Computed values

BaScPd2Ga2 (space group P-3m1), on the lattice of BaYPd2Ga2 by DFT-PBEsol (remark: doubtful) → c-axis Drude plasma frequency 2.611 eV
BaSrPd2Ga2 (space group P-3m1) by DFT-PBEsol (remark: doubtful) → c-axis Drude plasma frequency 2.971 eV
delafossite PdCoO$_{2}$, P = 2.5 GPa by DFT-PBEsol (remark: doubtful: two programs disagree under PBEsol) → c-axis Drude plasma frequency 0.319 eV, ρλ along the c-axis 2295 10⁻¹⁶ Ω m²; vs experimental value: PdCoO2 (R-3m): plasma energy 0.285 eV (along c, at room temperature, from a fit to reflectance spectra, on a single crystal)
SrAu$_{2}$Ge$_{2}$ (space group I4/mmm, tetragonal) by DFT-r2SCAN (remark: doubtful) → c-axis Drude plasma frequency 4.234 eV
LaTiCu$_{2}$Ga (space group I$\bar{4}$m2, tetragonal) by DFT-PBEsol (remark: doubtful: two programs disagree under PBEsol) → c-axis Drude plasma frequency 2.060 eV, ρλ along the c-axis 27.40 10⁻¹⁶ Ω m²
BaCu$_{2}$Sn (space group R$\bar{3}$m, rhombohedral) by DFT-r2SCAN (remark: doubtful) → c-axis Drude plasma frequency 2.456 eV
RhCu (space group R$\bar{3}$m, rhombohedral), with the lattice vectors of PtCu by DFT-PBEsol (remark: doubtful) → c-axis Drude plasma frequency 5.730 eV
Cu2AgAl3 (space group P4/mmm) by DFT-r2SCAN (remark: doubtful) → c-axis Drude plasma frequency 7.340 eV, ρλ along the c-axis 9.686 10⁻¹⁶ Ω m²
Nb4Rh (space group R-3m) by DFT-PBEsol (remark: doubtful) → c-axis Drude plasma frequency 5.506 eV
ordered ScTe$_{0.5}$S$_{0.5}$ (space group R$\bar{3}$m, rhombohedral) by DFT-PBEsol (remark: doubtful) → c-axis Drude plasma frequency 1.086 eV, ρλ along the c-axis 122.0 10⁻¹⁶ Ω m²